First-principles data

Q: What does r2SCAN give for Na2AgF4 (Cmce, orthorhombic)?
A: The volume is 13 Å³ per atom.

Q: What does r2SCAN+rVV10 give for Rb2AgAuCl6 (C2/m, monoclinic)?
A: The volume is 27 Å³ per atom.

Task: estimate the r2SCAN+rVV10 result for Ta14Re2PdSe2 (I4/mmm, tetragonal).
Answer: volume 18 Å³ per atom

Q: What does r2SCAN+rVV10 give for PtPoO4 (Cmmm, orthorhombic)?
A: The volume is 13 Å³ per atom.

Task: estimate the r2SCAN result for Li2NbReAl2 (P4/nmm, tetragonal) (NM calculation).
Answer: volume 17 Å³ per atom

In experiments on CaSn(BO3)2 (R-3), the volume is 10.96 Å³/atom (diffraction).
Q: What does r2SCAN give for CaSn(BO3)2 (R-3)?
A: The volume is 11 Å³ per atom.

Q: What does r2SCAN give for MnCoB4 (Pbam, orthorhombic)?
A: The volume is 8 Å³ per atom.

Task: estimate the r2SCAN result for CrVS3 (P-31c, trigonal).
Answer: volume 18 Å³ per atom

Task: estimate the r2SCAN result for CrTiO3 (R3c, rhombohedral).
Answer: volume 10 Å³ per atom

Q: What does r2SCAN give for Ti2TaC2 (C2/m, monoclinic)?
A: The volume is 12 Å³ per atom.

Q: What does r2SCAN+rVV10 give for KNa4Cl5 (I4/mmm)?
A: The volume is 24 Å³ per atom.

Task: estimate the r2SCAN+D3 result for NbNS (Pmmn, orthorhombic).
Answer: volume 17 Å³ per atom

Task: estimate the r2SCAN+rVV10 result for CsMnPd3As2 (Pnma, orthorhombic).
Answer: volume 22 Å³ per atom

Task: estimate the r2SCAN+U+rVV10 result for WCl4 (P2_1/c, monoclinic).
Answer: volume 24 Å³ per atom

Task: estimate the r2SCAN+rVV10 result for Cu3Ni2S12 (P2/m, monoclinic).
Answer: volume 16 Å³ per atom

Q: What does r2SCAN give for CaFeO(BO3) (Cm, monoclinic)?
A: The volume is 11 Å³ per atom.